Simulation summary

r²SCAN predicts that SrCu2O2 [I41/amd, No. 141] (uniaxial [110] strain of +0.75%) has a volume of 14.7 Å³ per atom.

GGA-PBEsol gives AlSb [Cmcm] a volume of 23.0 Å³ per atom. Experimentally, AlSb (F-43m) has a volume of 28.86 Å³/atom (diffraction).

r²SCAN predicts that CoPt2Ni [P4/mmm, No. 123] has a volume of 13.3 Å³ per atom.

r²SCAN predicts that Ag2CdSiS2Se2 [C2] has a volume of 23.8 Å³ per atom.

GGA-PBEsol gives cotunnite HfO2 [Pnma] (-1.5% biaxial strain in the (001) plane) a volume of 9.5 Å³ per atom. Experiment gives unstrained HfO2 (P21/c) a volume of 11.53 Å³/atom (diffraction).

r²SCAN predicts that Au2AgSn [P4/mmm, No. 123] has a volume of 19.3 Å³ per atom.

r²SCAN predicts that Ta4Mo3 [I4/mmm, No. 139] has a volume of 16.9 Å³ per atom.

GGA-PBEsol gives ZrNbMn2 [I41/amd, No. 141] (spins antiparallel between neighbouring (110) planes) a volume of 14.6 Å³ per atom.